| compound | symmetry | case | method | remark | result | measured |
|---|---|---|---|---|---|---|
| Sc5As4Se | Immm | - | DFT-HSE06 | - | theoretical band gap 0.00 eV | - |
| Ca2MnBr6 | C2/m, no. 12 | isolated sheet, 1-layer-thick film | rVV10 | - | ionization energy 6.37 eV | - |
| NaSe | P63/mmc | - | PET-OMAD-S (machine-learned potential) | - | energy of formation -0.80 eV/atom | formation enthalpy -193.9 kJ/mol (reaction calorimetry in liquid ammonia) |
| Ba2In | Pnma | - | PET-OMat-S (machine-learned potential) | - | energy of formation -0.32 eV/atom | - |
| Ru5Si3 | P63/mcm | - | HSEsol | - | density of states within about 0.4 eV of the Fermi level 0.443 states/eV per atom | - |
| HfPtSi | Pnma, no. 62 | Bi_{Hf} defect, on 1 of 8 sublattice sites | DFT-r2SCAN | - | lattice constant a 6.605 Å; lattice constant b 3.946 Å; lattice constant c 7.571 Å; mean distance from the doped site to its 15 nearest neighbours 3.116 Å; change in volume per atom 2.764 % | - |
| FrPbCO3F | P-6m2, no. 187 | (11-20) facet, film thickness 8.1 Å | DFT-HSE06 | - | mean distance to the nearest neighbour 1.880 Å; distance between the film's outermost nuclei 7.668 Å; shortest distance between two atoms 1.265 Å | - |
| Ru5Ir4 | I4/mmm | (100) surface, 8.0 Å film | DFT-HSE06 | - | work function 4.39 eV | - |
| CsRbAs3 | Fmmm, no. 69 | K_{Cs} defect, on 1 of 6 sublattice sites | DFT-HSE06 | doubtful: it includes the strain energy of another functional's geometry | substitution energy 0.22 eV | - |
| YAlCO | R-3m, no. 166 | (11-20) facet, film thickness 3.4 Å | DFT (LDA) | - | theoretical band gap 1.15 eV | - |
| TiTaMo2 | P4mm, no. 99 | (110) facet, film thickness 8.9 Å | r2SCAN+SOC | - | density of states within about 0.2 eV of the Fermi level 0.947 states/eV per atom | - |
| CoAu8 | I4/mmm, no. 139 | - | r2SCAN+rVV10 | not the ground state; doubtful: the run may have ended in a false, metastable or unconverged electronic or spin state | energy of formation 0.08 eV/atom | - |
| In3AlN4 | Pmn21, no. 31 | - | DD-RSH-CAM | - | theoretical widest gap near the Fermi level 1.508 eV; theoretical gap between filled and empty levels 1.508 eV | - |
| TiCoNiZn | F-43m | (110) surface, 4.1 Å film | OFR2 | - | work function 4.22 eV | - |
| Ti5Ta3C4 | Cm, no. 8 | N_{C} defect (next to 2 Ta and 4 Ti), on 1 of 8 sublattice sites | DFT-r2SCAN | - | density of states within about 0.4 eV of the Fermi level 0.611 states/eV per atom | - |
| Zr3Rh2AuAl3 | P-62m, no. 189 | neutral Au_{Zr} defect, cell size N_atoms = 27 | WC | - | density of states within about 0.4 eV of the Fermi level 0.493 states/eV per atom | - |
| Pt2Al3 | P-3m1 | Mg substituting for Pt, 1 in 18 | r2SCAN-L | doubtful: it includes the strain energy of another functional's geometry | substitution energy 2.96 eV | - |
| BaRhTeO6 | P312, no. 149 | (11-20) facet, film thickness 7.8 Å | DFT-HSE06 | - | work function 5.51 eV | - |
| V2Ir3Zn | P4/mmm, no. 123 | neutral Zn_{V} defect, cell size N_atoms = 24 | DFT-r2SCAN | - | mean outward shift of the defect site's first shell of neighbours -0.009 Å; largest shift of a host atom 0.110 Å | - |
| Y7LuC3N | R3m, no. 160 | - | r2SCAN+SOC | - | density of states within about 0.4 eV of the Fermi level 0.670 states/eV per atom | - |
| scandium monoantimonide (ScSb) | P63/mmc, no. 194 | neutral Sb_{i} defect, cell size N_atoms = 32 | DFT-r2SCAN | - | largest shift of a host atom 0.423 Å | - |
| InGa6P4Sb3 | Cm, no. 8 | - | DFT-r2SCAN | - | volume 24.4 Å³/atom | - |
| Sr4Au2N | I4/mmm, no. 139 | - | DFT-r2SCAN | - | density of states within about 0.4 eV of the Fermi level 0.456 states/eV per atom | - |
| Sc2Pd8Te | P4/mmm, no. 123 | Se_{Te} defect, on 1 of 4 sublattice sites | DFT-PBEsol | - | density of states within about 0.4 eV of the Fermi level 0.305 states/eV per atom | - |
| RbAuCdS2 | Pcca | (001) surface, 10.4 Å film | DFT-r2SCAN | - | surface energy 0.58 J/m2 | - |
| Ag2TeI6 | - | sheet | DFT-PBEsol | - | electron affinity 4.31 eV | - |
| TiNbMo2Al12 | I4/mmm, no. 139 | neutral Nb_{Al} defect (next to 8 Al and 4 Mo), cell size N_atoms = 32 | DFT-r2SCAN | - | density of states within about 0.4 eV of the Fermi level 0.346 states/eV per atom | - |
| BaCa3Al8 | R3m, no. 160 | neutral Ba_{Ca} defect (next to 12 Al, 3 Ba and 1 Ca), cell size N_atoms = 48 | optB88-vdW | - | density of states within about 0.4 eV of the Fermi level 0.520 states/eV per atom | - |
| MgTa2Se4 | Pnnm, no. 58 | - | SOGGA | - | volume 19.8 Å³/atom | - |
| Sc2AlN3 | Pmmn, no. 59 | Zr_{Sc} defect (site 2 of 2), on 1 of 16 sublattice sites | DFT-r2SCAN | - | substitution energy 0.45 eV | - |
| laurionite-type SrHOI | - | (010) facet, film thickness 10.5 Å | DFT-HSE06 | - | distance between the film's outermost nuclei 9.913 Å; shortest distance between two atoms 0.956 Å | - |
| double perovskite Ca2ScSbO6 | - | - | DFT-PBEsol | - | energy of formation -2.79 eV/atom | - |